Within HSE, the (110) face of zinc-blende GaSb [F-43m] (13.0 Å film) is found to have an ionization potential (IP) of 4.85 eV. Measurements on it find an ionisation energy of 4.79 eV (single crystal, (110) face, 1x1 surface).
Within r²SCAN, the (11-20) face of CdGePAs [R3m] (4.1 Å film) is found to have an ionization potential (IP) of 5.63 eV.
Within rev-vdW-DF2, a free-standing 2D crystal of Ge<sub>2</sub>SSe [P2<sub>1</sub>/m] (3 layers) is found to have an ionization potential (IP) of 4.88 eV. Experimentally, Ge2SSe (alloy, Pnma) has an ionisation energy of 5.6 eV (XPS).
The (110) face of γ-CuBr [F-43m] (6.1 Å film) was studied in revPBE, where its ionization potential (IP) equals 4.61 eV.
Within RPBE, the (11-20) face of In<sub>2</sub>PSb [R3m] (6.7 Å film) is found to have an ionization potential (IP) of 4.77 eV.
Within HSEsol, the (100) face of BiCuSeO [P4/nmm] (4.0 Å film) is found to have an ionization potential (IP) of 4.57 eV.
The (11-20) surface of GeSi3 [R3m] (9.7 Å film, hydrogen-capped) was studied in HSE06@PBE, where its ionization potential (IP) equals 4.95 eV.
The (100) face of In<sub>3</sub>P<sub>2</sub>As [I-4m2] (6.4 Å film) was studied in HSE, where its ionization potential (IP) equals 5.48 eV.
Within GGA-PBE, a free-standing 2D crystal of AlBN<sub>2</sub> is found to have an ionization potential (IP) of 5.29 eV.
Within PBE0@PBE, the (010) face of LiSrSb [Pnma] (7.1 Å film) is found to have an ionization potential (IP) of 4.04 eV.
A free-standing 2D crystal of BiSbSeTe<sub>2</sub> was studied in HSE06@PBE (remark: doubtful), where its ionization potential (IP) equals 5.95 eV.
Within GGA-PBEsol, the (110) face of chalcopyrite CuGaSe<sub>2</sub> [I-42d] (9.9 Å film) is found to have an ionization potential (IP) of 5.20 eV.
Within GGA-PBE, the (11-20) face of Pb<sub>4</sub>S<sub>3</sub>Se [R-3m] (8.6 Å film) is found to have an ionization potential (IP) of 4.67 eV.
The (100) surface of LaCuOSe [P4/nmm] (6.0 Å film) was studied in r²SCAN, where its ionization potential (IP) equals 3.30 eV.
The (11-20) face of InGaAlP<sub>3</sub> [P3m1] (4.0 Å film) was studied in PBE+D3, where its ionization potential (IP) equals 5.70 eV.
Within GGA-PBE, the (11-20) face of InBP<sub>2</sub> [R3m] (7.4 Å film) is found to have an ionization potential (IP) of 4.99 eV.
The (010) face of HfZrO<sub>4</sub> [Pc] (15.1 Å film) was studied in LDA, where its ionization potential (IP) equals 7.21 eV.
Within r²SCAN, the (100) surface of Ga2AlAsSb2 [Imm2] (4.3 Å film) is found to have an ionization potential (IP) of 5.11 eV.
The (11-20) face of InGaSb<sub>2</sub> [P3m1] (6.7 Å film) was studied in GGA-PBEsol, where its ionization potential (IP) equals 4.92 eV.
Within revPBE+D3(BJ), the (11-20) face of Al<sub>5</sub>As<sub>4</sub>Sb [R3m] (4.1 Å film) is found to have an ionization potential (IP) of 5.58 eV.
Within rev-vdW-DF2, a free-standing 2D crystal of GeSb<sub>2</sub>Se<sub>2</sub>Te<sub>2</sub> [R3m] (2 layers) (remark: doubtful) is found to have an ionization potential (IP) of 4.91 eV.
Within SCAN, the (010) face of Al<sub>2</sub>GaAs<sub>3</sub> [Imm2] (6.1 Å film) is found to have an ionization potential (IP) of 5.42 eV.
The (010) face of Ge<sub>2</sub>SeTe [Cm] (4.0 Å film) was studied in r²SCAN, where its ionization potential (IP) equals 5.09 eV.
Within PW91, the (110) face of chalcopyrite ZnSnAs<sub>2</sub> [I-42d] (4.1 Å film) is found to have an ionization potential (IP) of 5.03 eV.
Within PBE+D3(BJ), a sheet of InGaSeTe [P3m1] (4 layers) (remark: doubtful) is found to have an ionization potential (IP) of 4.60 eV.
Within vdW-DF-C09, the (100) face of TiWO<sub>5</sub> [Pmn2<sub>1</sub>] (3.8 Å film) is found to have an ionization potential (IP) of 6.77 eV.
A free-standing 2D crystal of SnGeSe<sub>4</sub> was studied in RPBE+D3, where its ionization potential (IP) equals 5.56 eV.
A free-standing 2D crystal of BiSbTe<sub>3</sub> was studied in LDA, where its ionization potential (IP) equals 5.31 eV.
Within GGA-PBEsol, the (11-20) face of Ga<sub>3</sub>PAsSb [P3m1] (8.1 Å film) is found to have an ionization potential (IP) of 4.88 eV.
The (010) surface of Sc3Al2N5 [Immm] (6.6 Å film) was studied in GGA-PBE, where its ionization potential (IP) equals 3.88 eV.
Within GGA-PBE, the (010) face of MgBe<sub>3</sub>O<sub>4</sub> [Cm] (7.1 Å film) is found to have an ionization potential (IP) of 5.79 eV.
The (10-10) surface of wurtzite GaN [P63mc] (11.0 Å film) was studied in r²SCAN, where its ionization potential (IP) equals 5.88 eV. When GaN (P63mc) is measured, the ionisation energy is 7.5 eV (p-type; sum of electron affinity and band gap).